DFT results

iron nickel rhodium germanide (Fe2NiRhGe8) (Immm, orthorhombic)
functional: DFT-PBEsol
ρ: 6.884 g cm⁻³
mean NN distance: 2.302 angstrom
lattice parameter a: 6.152 angstrom
b: 8.178 angstrom
unit-cell edge length c: 8.193 angstrom
⟨dNN⟩ (Rh site, 6-fold coordination): 2.401 angstrom

HgAsP (C2, monoclinic)
functional: DFT-PBEsol
lattice parameter a: 7.031 angstrom
b: 5.533 angstrom
unit-cell edge length c: 6.803 angstrom
ρ: 7.950 g cm⁻³
mean NN distance: 2.485 angstrom
β (conventional cell): 104.6 degrees

Ti8NiCu3 intermetallic (P4/mmm, tetragonal)
functional: DFT (LDA)
calculated bandgap energy: 0.00 eV

lanthanum molybdenum carbide (La2Mo2C3) (C2/m, monoclinic), (100) plane strained biaxially by +3%
functional: PBEsol+DMFT
max. long-lived d moment (PM state): 0.098 μB
instantaneous d-shell moment (maximum over sites): 1.740 μB
quasiparticle mass enhancement factor m*/mb: 1.065

NbW5Mo2 intermetallic (P4_2/mmc, tetragonal)
functional: DFT-PBEsol
polycrystalline longitudinal sound velocity: 5.561 km s⁻¹
isotropic aggregate VS: 3.031 km s⁻¹
Debye temperature derived from elastic moduli: 401.3 K

C2HgN2 (I-42d, tetragonal), under an applied pressure of 6 GPa
functional: HSE06+D3
calculated smallest direct gap: 5.920 eV
harmonic mean of the directional hole effective masses: 2.187 m_0

Na2LiAsSe4 (I-4, tetragonal)
functional: PET-OMat-S (machine-learned potential)
lowest optical-branch frequency at the BZ center (negative for an imaginary mode): 31.82 cm⁻¹

Sn3Sb2Se6 (P-31m), +2.25% shear strain between [11-20] and [0001]
functional: DFT (r2SCAN)
mean NN distance: 2.913 angstrom
smallest first-neighbour distance of antimony: 2.880 angstrom
longest Sb bond length in the first coordination shell: 2.911 angstrom

niobium molybdenum sulfide (NbMoS4) (R3m, rhombohedral), shear strain of +1.5% between the [11-20] and [1-100] directions
functional: DFT (r2SCAN)
DOS near EF (about ±0.2 eV): 0.439 states/eV per atom

nickel tantalum chloride (NiTa2Cl12) (P-1, triclinic), ε_[100] = -3.6%, uniaxial
functional: r2SCAN+rVV10
longest Ta bond length in the first coordination shell: 2.465 angstrom
average strain perpendicular to the loading direction: 0.864 %

Ga3AlP2SbAs (P1, triclinic), under an applied pressure of 1 GPa
functional: DFT-PBEsol
remark: doubtful: the gap is so narrow that the bands may be inverted
CBM effective mass: 0.11 m_0

tantalum palladium sulfide (Ta2PdS6) (C2/m, monoclinic), under biaxial strain of +3% in the (100) plane, other dimensions fixed
functional: HSEsol
calculated smallest direct gap: 1.039 eV

anatase TiO2 (I4_1/amd, tetragonal)
functional: mBEEF
CBM effective mass: 0.66 m_0
lab value: electron mass 1 m_e (anatase, single crystal)

Ni2In-type MnFeGe (P63/mmc)
functional: DFT (r2SCAN)
cell volume per atom: 13.3 A^3/atom

Sn4Zn4Te3Se5 (Cm, monoclinic)
functional: r2SCAN+rVV10
cell volume per atom: 28.4 A^3/atom

Sc4PAsBi2 (P2/m), -2% biaxial strain in the (010) plane
functional: hybrid DFT (HSE06)
DOS near EF (about ±0.2 eV): 0.151 states/eV per atom

Sc8AsPBi6 (Immm, orthorhombic), (100) plane strained biaxially by +1%
functional: BEEF-vdW
cell volume per atom: 26.1 A^3/atom

tin sulfide (SnS2) (P2_1/c, monoclinic)
functional: HSE06+D3
ρ: 3.447 g cm⁻³
mean NN distance: 2.399 angstrom
lattice parameter a: 6.359 angstrom
b: 8.812 angstrom
unit-cell edge length c: 6.399 angstrom
β (conventional cell): 100.8 degrees
lab value: SnS2 (berndtite, P-3m1): density 4.5 g/cm³ (synthetic)

LiNbO3-type ZnSnO3 (R3c), +3.6% uniaxial strain along [1-100]
functional: DFT (r2SCAN)
harmonic mean of the directional hole effective masses: 2.819 m_0
strain energy Es: 10.26 meV/atom
σ (uniaxial, tension positive): 8.179 GPa

PdAgZnTl intermetallic (F-43m, cubic)
functional: hybrid DFT (HSE06)
calculated bandgap energy: 0.00 eV

HfWNbC3 (P3m1)
functional: DFT (r2SCAN)
cell volume per atom: 11.3 A^3/atom

H4NiO2F2 (C2/m, monoclinic)
functional: vdW-DF
net magnetic moment μ: 0.22 μB per atom

MgSn3S2Se2 (R-3m)
functional: DFT (LDA)
remark: doubtful: it includes the strain energy of another functional's geometry
ΔHf: -0.62 eV per atom

Co7Pt intermetallic (Fm-3m, cubic)
functional: DFT (LDA)
net magnetic moment μ: 1.46 μB per atom

palladium platinum tin sulfide (PdPtSn2S6) (Cm, monoclinic)
functional: rev-vdW-DF2
cell volume per atom: 23.4 A^3/atom

potassium lead hafnium selenide (K2PbHfSe4) (P2/m, monoclinic)
functional: SCAN+rVV10
ΔHf: -1.27 eV per atom

CoSn2 intermetallic (I4/mcm, tetragonal), ε_[100] = +2%, uniaxial
functional: SevenNet-0 (machine-learned potential)
cell volume per atom: 18.7 A^3/atom
lab value: unstrained CoSn2 (I4/mcm): volume 18.42 Å³/atom (diffraction)

SnGe5Pb2 (Pmm2), -2.25% uniaxial strain along [001]
functional: hybrid DFT (HSE06)
DOS near EF (about ±0.2 eV): 0.079 states/eV per atom

8H-SiC (P63mc), +3.6% shear strain between [11-20] and [1-100]
functional: GW (G0W0 from HSE06)
calculated smallest direct gap: 3.908 eV
median photon energy hν for optical transitions: 8.789 eV
lab value: unstrained SiC (cubic, F-43m): smallest direct gap 6.0 eV (300 K)

Ge2CdBi2 (I4/mmm, tetragonal), in the Sn2CdBi2 lattice
functional: DFT-PBEsol
mean NN distance: 3.158 angstrom
⟨dNN⟩ (Ge site, 4-fold coordination): 2.920 angstrom

Ru4FeAl3 intermetallic (P4/mmm, tetragonal), ε_[001] = -2.25%, uniaxial
functional: DFT (r2SCAN)
cell volume per atom: 13.0 A^3/atom

Ni5Cu2Au2 intermetallic (Immm, orthorhombic)
functional: PBEsol+DMFT
max. long-lived d moment (PM state): 0.338 μB
instantaneous d-shell moment (maximum over sites): 1.019 μB
quasiparticle mass enhancement factor m*/mb: 2.384